Simulation summary

Sc3AuGa3Ge2 (space group P-62m) / HSE12s / atomic volume: 18.1 A^3/atom
NiAs-type NbS (space group P6_3/mmc), uniaxial strain ε = -1.5% along [11-20] / PBEsol / atomic volume: 15.1 A^3/atom; vs measured: unstrained NbS (P63/mmc): volume 15.42 Å³/atom (diffraction)
ZnHg4Se2Te3 (space group I-4m2), +0.5% (001) biaxial strain / r²SCAN / atomic volume: 31.8 A^3/atom
Fe-Pt compound FePt5 (space group C2/m), -2% (100) biaxial strain / PBEsol / atomic volume: 14.3 A^3/atom
MnCoGe (manganese cobalt germanide) (space group P6_3/mmc), uniaxial strain ε = -0.75% along [11-20] / MACE-MPA-0 (machine-learned potential) / atomic volume: 12.6 A^3/atom
Ag2TeCl6 (space group R-3), R-3 order with 67% unlike pairs / r²SCAN+D3(BJ) / atomic volume: 25.0 A^3/atom
Ca4MgCdP2As2 (space group Cm), -0.5% (001) biaxial strain / HSE06 / atomic volume: 24.6 A^3/atom
C2H3P (space group Cmc2_1) / vdW-DF-cx / atomic volume: 13.3 A^3/atom
ordered MgSe0.5S0.5 (space group P-4m2) / r²SCAN / atomic volume: 24.3 A^3/atom
Pd-Cu-Sn compound PdCuSn4 (space group P4/mmm), uniaxial strain ε = +1.5% along [001] / PET-OMat-S (machine-learned potential) / atomic volume: 23.2 A^3/atom
SeO2 (space group Fdd2) / r²SCAN / atomic volume: 14.0 A^3/atom; vs measured: SeO2 (P42/mbc): volume 14.58 Å³/atom (139 K, diffraction)
Ag-Cd-Ga compound Ag6CdGa (space group P4/mmm) / LDA / atomic volume: 16.3 A^3/atom
cubic RuSe2 / optB88-vdW / atomic volume: 18.5 A^3/atom; vs measured: volume 17.42 Å³/atom (diffraction)
LuIn2 (space group P6/mmm) / r²SCAN / atomic volume: 24.1 A^3/atom
V3FeAl2C2 (space group P3m1) / PBEsol / atomic volume: 11.5 A^3/atom
tetradymite-type Sb2SeTe2, -1% (11-20) biaxial strain / SCAN+rVV10 / atomic volume: 30.3 A^3/atom; vs measured: unstrained Sb2SeTe2 (R-3m): volume 30.32 Å³/atom (302 K, diffraction)
YbBr2 (ytterbium bromide) (space group P-3m1) / HSE06+D3 / atomic volume: 32.4 A^3/atom; vs measured: YbBr2 (Pnnm): volume 33.46 Å³/atom (diffraction)
Ga3In3P2Sb4 (space group Cm) / PET-OMat-S (machine-learned potential) / atomic volume: 29.7 A^3/atom
KBaAs (space group F-43m) / CAM-B3LYP / atomic volume: 40.1 A^3/atom
Mg4SSeTe2 (space group C2/m) / SevenNet-0 (machine-learned potential) / atomic volume: 23.1 A^3/atom
LiNbSe3 (lithium niobium selenide) (space group R-3) / r²SCAN / atomic volume: 22.7 A^3/atom
FeCoSn (space group P63/mmc) / r²SCAN / atomic volume: 14.3 A^3/atom
Si2C3 (space group C2/m) / r²SCAN / atomic volume: 10.0 A^3/atom
SnHfS3Te (space group P3m1) / r²SCAN+rVV10 / atomic volume: 25.1 A^3/atom
ordered IrGa0.2Al0.8 (space group P4/mmm) / PBEsol / atomic volume: 13.4 A^3/atom
ScNb3C2P2 (space group P3m1) / HSE06 / atomic volume: 13.7 A^3/atom
Rh4Zn3P (rhodium zinc phosphide) (space group I4/mmm) / r²SCAN+SOC / atomic volume: 13.0 A^3/atom
ilmenite CdSnO3 (space group R-3), -2% uniaxial strain along [11-20] / r²SCAN / atomic volume: 12.9 A^3/atom
Ca2La2Pd2CuAg (space group Cm), at 0.5 GPa / PBEsol / atomic volume: 24.1 A^3/atom
Hg5S2SeTe2 (space group C2/m) / PBEsol / atomic volume: 23.7 A^3/atom
NbWGe2Si2 (space group C2/m), +1.6% (001) biaxial strain / PET-MAD-S 1.6 (machine-learned potential) / atomic volume: 15.1 A^3/atom
Sc2Sb2S3Te3 (space group P2/m) / r²SCAN+D3(BJ) / atomic volume: 27.1 A^3/atom